[HSE06@PBE] MoSeTe, 2D slab: computed lowest direct band-gap energy E_dir = 1.663 eV
[revPBE] ordered Mg0.5Cd0.5SnO3 (R3): computed lowest direct band-gap energy E_dir = 1.795 eV
[HSE06@PBE] wurtzite zinc sulphide (P63mc), [1-100] axis strained uniaxially by +1.5%: computed lowest direct band-gap energy E_dir = 3.151 eV [lab value: unstrained ZnS (2H, P63mc): band gap = 3.89 eV]
[PBEsol] ordered In0.5Al0.5Sb (P3m1): computed lowest direct band-gap energy E_dir = 0.405 eV
[SCAN] MgGeO3 (R32), +1.2% biaxial strain in the (0001) plane: computed lowest direct band-gap energy E_dir = 3.551 eV [lab value: unstrained MgGeO3 (Pbca): optical gap = 5.68 eV (polycrystal, 295 K, diffuse reflectance)]
[HSE06@PBE] H3ISr2 (P-3m1), [1-100] axis strained uniaxially by -1%: computed lowest direct band-gap energy E_dir = 3.608 eV
[HSE06] delafossite copper indium oxide (R-3m), [0001] axis strained uniaxially by -3%: computed lowest direct band-gap energy E_dir = 2.570 eV
[HSE06] tungsten triselenide (P4/ncc), (001) biaxial strain, ε = -2%: computed lowest direct band-gap energy E_dir = 0.694 eV
[PBEsol0] Ba3In2O6 (barium indium oxide) (I4/mmm), (100) biaxial strain, ε = -2.4%: computed lowest direct band-gap energy E_dir = 3.398 eV
[GW (G₀W₀@PBE)] SnHfO4 (tin hafnium oxide) (Cmmm), with the lattice vectors of SnGeO4: computed lowest direct band-gap energy E_dir = 4.830 eV
[r2SCAN] SeSnTeZn (R3m): computed lowest direct band-gap energy E_dir = 0.805 eV
[PBE] ordered SrZr0.5Ti0.5O3 (Amm2): computed lowest direct band-gap energy E_dir = 3.146 eV
[HSE06] Cs2CdPbI6 (cesium cadmium lead iodide) (Fm-3m): computed lowest direct band-gap energy E_dir = 2.565 eV
[rSCAN] HfZrSi2O8 (Pm): computed lowest direct band-gap energy E_dir = 5.560 eV
[HSEsol] hafnium disulphide, 2D slab, uniaxial Δa/a0 = +2%, with a the shortest lattice vector: computed lowest direct band-gap energy E_dir = 2.781 eV
[PBEsol] ScInGaN3 (P3m1), +2.25% uniaxial strain along [1-100]: computed lowest direct band-gap energy E_dir = 0.784 eV